Formula & Symmetry & System & experiment & Functional & Remark & Result \\
\hline
Ta2O5 & Pmmn & - & Ta2O5 (Pmmm): volume = 12.73 Å³/atom (diffraction) & PET-OMAD-S (machine-learned potential) & doubtful & average volume per atom 13.8 Å3/atom \\
hexagonal TaWSe$_{2}$Te$_{2}$ & P$\bar{6}$m2 & +1.6% [1$\bar{1}$00] uniaxial strain, lateral dimensions fixed & - & vdW-DF-C09 & - & N(E) within ~0.2 eV of E$_{F}$ 0.545 states/eV per atom \\
GeBiSbS$_{4}$ & - & sheet, in-plane uniaxial ε = +2%, ⊥ shortest lattice translation & - & rev-vdW-DF2 & - & mean distance to the closest neighbouring atom 2.674 Å; thickness between the outermost atoms 10.03 Å; smallest first-neighbour distance of sulfur 2.515 Å; longest S–X distance (X = first-shell neighbor) 3.152 Å; lateral strain ε$_{lat}$ (in-plane) -0.473 % \\
CoPtNi2 & Pmmm & - & - & DFT-PBE & - & N(E) within ~0.2 eV of E$_{F}$ 1.264 states/eV per atom; average Fermi velocity 2.515 10⁵ m/s; spin polarization near the Fermi level -69.14 %; highest spin magnetic moment among all atomic sites 1.849 Bohr magnetons \\
orthorhombic Ni$_{2}$CoMn & Pmmm & [100] axis strained uniaxially by -2.4% & - & MEAM (force field) & - & average volume per atom 11.2 Å3/atom \\
monoclinic Ta$_{2}$InBiSe$_{8}$ & P2 & - & - & optB88-vdW & - & average volume per atom 26.7 Å3/atom \\
rhombohedral ZnHgSeTe & R3m & -3% equibiaxial strain in (10$\bar{1}$0), other strain components zero & - & DFT-HSE06 & - & calculated E$_{g}$ 0.68 eV \\
rutile stannic oxide & P4$_{2}$/mnm & [001] axis strained uniaxially by -2% & - & SevenNet-l3i5+D3(BJ) (machine-learned potential) & - & elastic strain energy 4.412 meV/atom; uniaxial stress (tension positive) -5.756 GPa \\
trigonal Cd$_{4}$SSe$_{2}$Te & P3m1 & - & - & PET-OMat-S (machine-learned potential) & without LO-TO splitting & highest Γ-point phonon frequency 257 cm^-1 \\
rhombohedral Co$_{6}$RuFeSi$_{8}$ & R3 & - & - & DFT-PBEsol & doubtful & N(E) within ~0.4 eV of E$_{F}$ 0.535 states/eV per atom; spin polarization near the Fermi level -23.57 % \\
trigonal Al$_{2}$GaN$_{3}$ & P3m1 & +1% (11$\bar{2}$0) biaxial strain & - & DFT-PBEsol & - & static dielectric constant ε$_{0}$ 9.2 \\
trigonal GaInAs$_{2}$ & P3m1 & - & - & PBE+D3 & doubtful: it includes the strain energy of another functional's geometry & formation enthalpy -0.27 eV per atom \\
orthorhombic MoW$_{2}$O$_{9}$ & Cmmm & - & - & DFT-PBEsol & doubtful: the gap is so narrow that the bands may be inverted & average electron effective mass 0.22 mₑ \\
HfSn2GeO8 & Cmm2 & -1.5% uniaxial strain along [100] & - & DFT (LDA) & - & average electron effective mass 0.29 mₑ \\
SnO & - & sheet & - & PET-OMAD-S (machine-learned potential) & - & average two-dimensional elastic modulus E$_{2D}$ 22.19 N/m \\
rhombohedral LiKO$_{8}$I$_{2}$ & R$\bar{3}$m & - & - & DFT (LDA) & - & calculated E$_{g}$ 2.01 eV \\